manganese orthosilicate olivine by rVV10 -> longitudinal sound velocity 5.50 km/s, transverse sound velocity 2.91 km/s, θD 417 K [experiment: longitudinal speed of sound = 6.99 km/s (300 K, isotropic average, from elastic constants), transverse speed of sound = 3.636 km/s (olivine, single crystal, 298 K, Hill average of single-crystal constants, resonance), Debye temperature = 535 K (300 K, from elastic constants, derived from measured elastic moduli at T)]
cubic magnesium silicide by r2SCAN+D4 -> longitudinal sound velocity 7.99 km/s, transverse sound velocity 5.08 km/s, θD 603 K [experiment: Debye temperature = 578 K (from elastic constants, from measured elastic constants)]
tetradymite-type Sb₂Te₂Se by DFT-LDA -> longitudinal sound velocity 3.42 km/s, transverse sound velocity 1.99 km/s, θD 207 K
CaF2 (Fm-3m) by revTPSS -> longitudinal sound velocity 6.56 km/s, transverse sound velocity 3.62 km/s, θD 500 K [experiment: longitudinal speed of sound = 6.679 km/s (295.5 K, Hill average of single-crystal constants), transverse speed of sound = 3.664 km/s (fluorite, 298 K, Hill average of single-crystal constants, pulse ultrasonic), Debye temperature = 508 K (calorimetric, low-temperature heat capacity)]
tetragonal LiAlO₂ (lithium aluminum oxide) (P4₁2₁2) by r2SCAN+D3 -> longitudinal sound velocity 8.11 km/s, transverse sound velocity 4.49 km/s, θD 681 K [experiment: LiAlO2 (phase not stated): Debye temperature = 676 K (calorimetric, low-temperature heat capacity)]
orthorhombic LaNiC₂ (lanthanum nickel carbide) (Amm2) by revPBE+D3 -> longitudinal sound velocity 6.09 km/s, transverse sound velocity 3.49 km/s, θD 481 K [experiment: Debye temperature = 450 K (orthorhombic Amm2, ceramic, calorimetric, specific heat)]
fluorite CdF2 (Fm-3m) by revTPSS -> longitudinal sound velocity 4.81 km/s, transverse sound velocity 2.26 km/s, θD 314 K [experiment: longitudinal speed of sound = 4.829 km/s (fluorite, 295 K, Hill average of single-crystal constants, ultrasonic pulse), transverse speed of sound = 2.274 km/s (fluorite, 295 K, Hill average of single-crystal constants, ultrasonic pulse), Debye temperature = 337 K (fluorite, from elastic constants)]
erbium aluminum garnet (Er₃Al₅O₁₂) by revTPSS -> longitudinal sound velocity 7.16 km/s, transverse sound velocity 4.11 km/s, θD 616 K [experiment: Debye temperature = 630 K]
fluorite-type lutetium dihydride (Fm-3m) by optB86b-vdW -> longitudinal sound velocity 4.32 km/s, transverse sound velocity 2.54 km/s, θD 381 K [experiment: Debye temperature = 361 K]
CaF2-type cobalt disilicide by r2SCAN+rVV10 -> longitudinal sound velocity 7.77 km/s, transverse sound velocity 3.96 km/s, θD 566 K [experiment: Debye temperature = 510 K]
C15 HfZn₂ by vdW-DF3-opt2 -> longitudinal sound velocity 4.34 km/s, transverse sound velocity 2.38 km/s, θD 314 K [experiment: Debye temperature = 289 K (cubic Laves, MgCu2 type, calorimetric, low-temperature heat capacity)]
fcc Ir (Fm-3m) by revPBE -> longitudinal sound velocity 5.35 km/s, transverse sound velocity 3.14 km/s, θD 423 K [experiment: longitudinal speed of sound = 5380 m/s (fcc, 293 K), transverse speed of sound = 3050 m/s (fcc), Debye temperature = 420 K (calorimetric, fit of specific heat)]